Computed values

1. B19 TiPt, (001) in-plane biaxial strain of -1%: SCAN+rVV10 volume 14.8 Å³/atom; vs expt.: unstrained TiPt (Pm-3m): volume 16.26 Å³/atom (diffraction)
2. Ni2Bi (Fd-3m): HSE06 hybrid DFT calculated band gap 0.00 eV